Crystal & Space group & Method & Remark & Calculated band-gap energy [eV] & experiment \\
\hline
La3Hf4N3 & P1 & r²SCAN & - & 0.00 & - \\
Pd6Te & R-3m & r²SCAN & - & 0.00 & - \\
Mo$_{5}$V$_{2}$NbLi$_{4}$N$_{12}$ & P321, trigonal & r²SCAN & - & 0.00 & - \\
Fr2KSb & F-43m & HSE & - & 0.95 & - \\
GaLiNaGe & P$\bar{3}$m1, trigonal & r²SCAN & - & 0.00 & - \\
TiMnCu$_{2}$O$_{6}$ & P2/m, monoclinic & r²SCAN+U & - & 0.13 & - \\
SnFeMn$_{2}$Ti$_{2}$ & P$\bar{3}$m1, trigonal & r²SCAN & - & 0.00 & - \\
LiMn2Al & Fm-3m & r²SCAN & - & 0.00 & - \\
LiSrAs & Pnma & HSE & - & 1.69 & - \\
SnZnSb$_{2}$ & F$\bar{4}$3m, cubic & r²SCAN+rVV10 & - & 0.00 & SnZnSb2 (I-42d): band gap 0.4 eV \\
CuAl2PN4 & I-42m & HSE & - & 2.99 & - \\
Al2TiS4 & P31m & r²SCAN+rVV10 & - & 0.33 & - \\
RhN$_{3}$O$_{6}$ & R$\bar{3}$, rhombohedral & r²SCANh & - & 3.18 & - \\
P$_{4}$S$_{10}$ & R3c, rhombohedral & r²SCAN+rVV10 & - & 3.03 & - \\
Ti$_{3}$Sc$_{2}$Sb$_{2}$S$_{12}$ & C2/m, monoclinic & HSE06+D3 & - & 0.77 & - \\
N$_{3}$Cl & Cmc2$_{1}$, orthorhombic & HSE06+D3 & - & 3.84 & - \\
IrKO$_{4}$ & I4$_{1}$/a, tetragonal & r²SCAN & - & 0.91 & - \\
K3DyF6 & P63/mmc & HSE & 4f levels left out & 6.19 & - \\
Cu2GaBS4 & I-42m & r²SCAN+rVV10 & - & 1.04 & - \\
Hf$_{3}$Te$_{5}$ & R$\bar{3}$m, rhombohedral & r²SCAN+rVV10 & - & 0.00 & - \\
Sn3Sb2Se3 & Pm-3m & r²SCAN+rVV10 & - & 0.00 & - \\
Sn$_{5}$GaSr & R$\bar{3}$m, rhombohedral & r²SCAN & - & 0.00 & - \\
Bi$_{2}$Se$_{3}$ & R$\bar{3}$c, rhombohedral & G0W0 with spin-orbit coupling & - & 0.66 & Bi2Se3 (tetradymite, R-3m): band gap 0.27 eV (298 K) \\
MoMnLiO$_{4}$F & C2/c, monoclinic & HSE & - & 3.72 & - \\
WNiS$_{4}$ & Ibam, orthorhombic & DD-r²SCANH with spin-orbit coupling & - & 2.67 & - \\
SnCoBi$_{2}$O$_{6}$ & P2$_{1}$/c, monoclinic & r²SCAN+U+rVV10 & - & 2.82 & - \\
Y$_{2}$Ge & Pnma, orthorhombic & r²SCAN & - & 0.00 & - \\
Li4Cd2InVS8 & P2 & HSE & - & 2.12 & - \\
CF$_{4}$ & I$\bar{4}$3m, cubic & HSE & - & 11.55 & - \\
CrCoO$_{4}$H$_{2}$ & R$\bar{3}$m, rhombohedral & r²SCAN+U & - & 2.23 & - \\
Ti5C2S & Pmmn & r²SCAN & - & 0.00 & - \\
PbBa$_{3}$Se$_{4}$ & Pm$\bar{3}$m, cubic & HSE & - & 2.09 & - \\